DFT results

Q: What does DFT-PBEsol give for SrHgF₃ (space group R3c)?
A: The mean atomic volume is 18.8 Å3/atom.

Task: estimate the GFN1-xTB (tight binding) result for SnSi₅C₆ (space group P3m1) (+2.4% biaxial strain in the (0001) plane).
Answer: mean atomic volume 12.1 Å3/atom

Q: What does DFT-PBE give for V₂TaMoO₈ (space group Cmmm)?
A: The mean atomic volume is 11.0 Å3/atom.

Task: estimate the SCC-DFTB (tight binding) result for Si (space group Ia3̄).
Answer: mean atomic volume 18.5 Å3/atom
When it is measured, the volume is 18.26 Å³/atom (diffraction).

Task: estimate the Stillinger-Weber (force field) result for ordered ZnS₀.₅Se₀.₅ (space group R3m) (at 2 GPa).
Answer: mean atomic volume 20.9 Å3/atom

Task: estimate the DFT-PBEsol result for khatyrkite (Al₂Cu) (at 9 GPa).
Answer: mean atomic volume 13.5 Å3/atom
As measured, Al2Cu (I4/mcm) at ambient pressure has a volume of 14.96 Å³/atom (diffraction).

Q: What does PET-MAD-S 1.6 (machine-learned potential) give for RbBr₂F (space group P4/mmm)?
A: The mean atomic volume is 29.9 Å3/atom.

Task: estimate the rSCAN result for Ti₂Hf₃Nb₂C₇ (space group Imm2).
Answer: mean atomic volume 11.4 Å3/atom

Task: estimate the DFT-r2SCAN result for ordered Ga₀.₅Al₀.₅P (space group P3m1).
Answer: mean atomic volume 20.4 Å3/atom

Task: estimate the DFT-PBE result for Nb₄CrSi₃ (space group I4/mcm).
Answer: mean atomic volume 15.3 Å3/atom

Q: What does DFT-PBEsol give for Au₂AgSn₃ (space group P3̄m1)?
A: The mean atomic volume is 22.5 Å3/atom.

Task: estimate the DFT (LDA) result for fluorite-type PtGa₂ (space group Fm3̄m).
Answer: mean atomic volume 16.9 Å3/atom
Experimentally, it has a volume of 17.21 Å³/atom (diffraction).

Task: estimate the DFT-PBEsol result for In₃Al₃N₅P (space group P3m1) (+1.5% biaxial strain in the (0001) plane).
Answer: mean atomic volume 14.7 Å3/atom

Task: estimate the r2SCAN+D3(BJ) result for PtSeS (space group P3m1) (+1.5% biaxial strain in the (0001) plane).
Answer: mean atomic volume 19.8 Å3/atom

Q: What does MACE-MPA-0+D3(BJ) (machine-learned potential) give for ordered HfS₁.₇₅Se₀.₂₅ (space group P3m1) (-1.5% biaxial strain in the (0001) plane)?
A: The mean atomic volume is 21.4 Å3/atom.

Task: estimate the DFT-PBE result for LuCo3P2 (space group P6/mmm).
Answer: mean atomic volume 12.9 Å3/atom